Computed values

CoMnNi3Pt3 (P-4m2, #115)
functional: revPBE
N(E) within ~0.2 eV of E_F: 1.019 states/eV per atom
spin polarisation of the electronic states near the Fermi level: -62.59 %
max. atomic spin moment m_s: 3.871 μB

EuF11Hf2Na (I4/m, #87)
functional: PBE+U
net magnetic moment μ: 0.47 μ_B/atom

CuCrHfSe4 (P2/m), +2% uniaxial strain along [001], other dimensions held
functional: HSE06 hybrid DFT
theoretical bandgap: 0.67 eV

Al3As2Sb (P3m1, #156), under +2.25% shear between [11-20] and [1-100]
functional: HSE06@PBE
theoretical bandgap: 1.13 eV

W3MoS8 (Pmm2)
functional: rev-vdW-DF2
remark: doubtful
CBM effective mass: 0.61 m₀

GeNa2O3 (Cmc21, #36), ε_biax = +2.25% in the (001) plane
functional: GW (G₀W₀@PBEsol)
theoretical bandgap: 5.51 eV

Fe2Ni (I4/mmm, #139)
functional: WC
net magnetic moment μ: 1.87 μ_B/atom

BaCr4Cu3O12 (R-3, #148)
functional: PBE+U
cell parameter a: 10.59 Å
cell length c: 6.458 Å

HfO3Pb (Pm-3m, #221), in the PbTiO3 lattice
functional: DFT (PBEsol)
theoretical bandgap: 2.38 eV
experimental value: unstrained HfO3Pb (perovskite, Pbam): band gap = 3.4 eV (optical measurement)

Pb2SrF6 (I4/mmm)
functional: r²SCAN+rVV10
CBM effective mass: 1.60 m₀

PtMoSe4 (P2/m)
functional: vdW-DF2
N(E) within ~0.2 eV of E_F: 0.708 states/eV per atom

GaInO6Sc2 (Cm, #8)
functional: DFT (PBEsol)
orientationally averaged effective hole mass (harmonic average): 2.197 m₀

ordered Li3Cd0.5Zn0.5 (R-3m, #166), ε_biax = -1.2% in the (0001) plane
functional: DFT (PBE)
N(E) within ~0.2 eV of E_F: 0.441 states/eV per atom

Ce3HfO8 (P4/mmm, #123)
functional: PET-OMat-S (machine-learned potential)
mean atomic volume: 12.9 A^3/atom

Cd2LaNaP4Zn2 (Pm, #6), +2% uniaxial strain parallel to [010]
functional: DFT (PBEsol)
longest Cd bond length in the first coordination shell: 2.626 Å
mean transverse normal strain: -0.549 %

Nb2Mo2S5Se3, sheet, +3% biaxial strain in its plane
functional: DFT (PBE)
mean nearest-neighbor separation: 2.482 Å
z_max − z_min of the atomic positions: 3.402 Å
shortest Mo–neighbor distance in the first coordination shell: 2.432 Å
longest Mo bond length in the first coordination shell: 2.586 Å